Task: estimate the rVV10 result for C6Cl4S4 [P21/c] (+2.4% uniaxial strain along [001]).
Answer: V/N 19.7 Å³ per atom

Task: estimate the N12 result for Pt3Co3Mo4 [P3m1].
Answer: magnetic moment per atom 0.44 μ_B/atom

Task: estimate the MVS result for CdTiO3 [Pnma].
Answer: optical transition energy (median) 5.737 eV

In the lab, unstrained PtCo (P4/mmm) shows a net moment of 1.2 μB/atom.
Q: What does r2SCAN give for L10 PtCo [P4/mmm] (shear strain of +2.25% between the [100] and [001] directions)?
A: The magnetic moment per atom is 1.22 μ_B/atom.

Q: What does r2SCAN give for ZnAg2SiS4 [I-4] ((001) in-plane biaxial strain of -1.5%)?
A: The V/N is 20.6 Å³ per atom.

Q: What does PBEsol+DMFT give for HfTi3C3Si [R3m] (+1% uniaxial strain along [0001])?
A: The long-time d-shell moment in the paramagnet (maximum over sites) is 0.073 μB, the maximum short-time (τ = 0) d-shell moment is 1.532 μB and the quasiparticle mass enhancement factor m*/m_b is 1.081.

Task: estimate the PBEsol result for Au3ZrSr2Sb4 [P-4m2].
Answer: calculated band gap 0.00 eV

Q: What does LDA give for TiHfO4 [Pm] (fixed HfZrO4 cell)?
A: The m_h* (harmonic average over directions) is 1.220 m_e.